At the rVV10 level, WO3 (space group Pm-3m, cubic) (remark: without LO-TO splitting) shows a top zone-centre optical mode of 562 cm-1.

According to r²SCAN, Rb2SnO2 (space group P212121, orthorhombic) (-1.5% biaxial strain parallel to (001)) (remark: without LO-TO splitting) has a top zone-centre optical mode of 622 cm-1.

At the MACE-MPA-0 (machine-learned potential) level, MnCoPtNi (space group Pmmm, orthorhombic) (remark: without LO-TO splitting) shows a top zone-centre optical mode of 245 cm-1.

At the GGA-PBEsol level, Al4PSb3 (space group Pmm2) (+1% biaxial strain in the (001) plane) (remark: without LO-TO splitting) shows a top zone-centre optical mode of 389 cm-1.

According to r²SCAN+rVV10, In2AlAs3 (space group P3m1) (remark: without LO-TO splitting) has a top zone-centre optical mode of 361 cm-1.

According to MACE-MPA-0 (machine-learned potential), WMoN2 (space group P63/mmc) (remark: without LO-TO splitting) has a top zone-centre optical mode of 604 cm-1.

At the GGA-PBEsol level, TaGe (space group F-43m, cubic) (remark: without LO-TO splitting) shows a top zone-centre optical mode of 239 cm-1.

At the GGA-PBE level, hcp Fe (space group P63/mmc, hexagonal) (+2.25% biaxial strain parallel to (10-10)) (remark: doubtful; without LO-TO splitting) shows a top zone-centre optical mode of 281 cm-1.

According to GGA-PBEsol, HfSiC2 (space group P63mc) (on the lattice of TiSiC2) (remark: without LO-TO splitting) has a top zone-centre optical mode of 939 cm-1.

At the revPBE level, KZnP (space group P63/mmc, hexagonal) (+2% biaxial strain parallel to (0001)) (remark: without LO-TO splitting) shows a top zone-centre optical mode of 264 cm-1.

At the MACE-MPA-0 (machine-learned potential) level, NiSi2 (space group Fm-3m, cubic) (uniaxial [110] strain of -1.5%) (remark: without LO-TO splitting) shows a top zone-centre optical mode of 281 cm-1.

According to MACE-MPA-0 (machine-learned potential), MnFePtPd5 (space group Pmmm, orthorhombic) (remark: without LO-TO splitting) has a top zone-centre optical mode of 206 cm-1.

At the MACE-MPA-0 (machine-learned potential) level, Ta2WSi6 (space group C222) (remark: without LO-TO splitting) shows a top zone-centre optical mode of 412 cm-1.

According to GGA-PBEsol, GaP (space group R-3m, rhombohedral) (+1% biaxial strain in (11-20), no Poisson relaxation) (remark: without LO-TO splitting) has a top zone-centre optical mode of 446 cm-1. Experiment gives unstrained GaP (F-43m) a highest zone-centre phonon of 364.8 cm⁻¹ (far-infrared ellipsometry).

At the PET-MAD-S 1.6 (machine-learned potential) level, Li2TiF6 (space group P42/mnm, tetragonal) (-4.5% biaxial strain in (001), no Poisson relaxation) (remark: without LO-TO splitting) shows a top zone-centre optical mode of 728 cm-1.

At the GGA-PBEsol level, GaAl2N3 (space group Immm, orthorhombic) (uniaxial [100] strain of +1.6%) (remark: without LO-TO splitting) shows a top zone-centre optical mode of 638 cm-1.

At the PW91 level, CaGa2Se4 (space group I-4, tetragonal) (remark: without LO-TO splitting) shows a top zone-centre optical mode of 255 cm-1.

According to PBE+D3(BJ), AuO2 (space group Cmcm) (remark: without LO-TO splitting) has a top zone-centre optical mode of 602 cm-1.

At the MACE-MPA-0 (machine-learned potential) level, trigonal BaSi2 (space group P-3m1) (remark: without LO-TO splitting) shows a top zone-centre optical mode of 346 cm-1. In experiments on BaSi2 (orthorhombic, Pnma), the highest zone-centre phonon is 486 cm⁻¹ (film, Raman microscopy).

According to GGA-PBEsol, orthorhombic CaBr2 (+2.4% biaxial strain parallel to (100)) (remark: without LO-TO splitting) has a top zone-centre optical mode of 200 cm-1.

At the LDA level, zinc-blende GaAs (space group F-43m) (remark: without LO-TO splitting) shows a top zone-centre optical mode of 274 cm-1. Measurements on it find a highest zone-centre phonon of 268.2 cm⁻¹ (far-infrared ellipsometry).

At the PET-MAD-S 1.6 (machine-learned potential) level, PTaC2 (space group P3m1) (remark: doubtful: it relaxed to a cell whose proportions differ from the given one's by over 8%; without LO-TO splitting) shows a top zone-centre optical mode of 763 cm-1.

At the SevenNet-l3i5 (machine-learned potential) level, Zn2SSe (space group P-4m2) (-1.5% uniaxial strain along [100]) (remark: without LO-TO splitting) shows a top zone-centre optical mode of 270 cm-1.

At the PET-OMat-S (machine-learned potential) level, NaAg2BN2 (space group I4/mmm, tetragonal) (remark: without LO-TO splitting) shows a top zone-centre optical mode of 1648 cm-1.